## bismuth telluride bromide (P3m1, trigonal)
HSE06+D3 results
formation energy per atom: -0.50 eV per atom
lab value: formation enthalpy = -127.2 kJ/mol (298 K, from decomposition vapour pressure data)

## (110) yttrium gallium garnet surface (Ia3̄d, cubic)
r²SCAN results
surface energy per unit area: 2.07 J/m²

## Li3CaMnN3 (R-3)
r²SCAN results
mean atomic volume: 10.8 Å³/atom

## Li₃V₅O₁₀ (P1̄, triclinic)
r²SCAN+U results
formation energy per atom: -2.45 eV per atom

## HfTa3N6 (P21/m)
r²SCAN results
shear modulus G: 150 GPa
Young's modulus E: 386 GPa

## VS3 (P21/m)
r²SCAN+rVV10 results
calculated Eg (freestanding monolayer): 0.59 eV

## SrCaGe (Pnma, orthorhombic)
HSE06 results
calculated minimum direct band gap: 0.88 eV

## ZrNi2Si2 (I4/mmm), (103) surface
RPBE results
Ead of H using RPBE: -0.02 eV
Ead of N using RPBE: -0.71 eV
hydrogen adsorption energy minus nitrogen adsorption energy calculated with the RPBE functional: 0.69 eV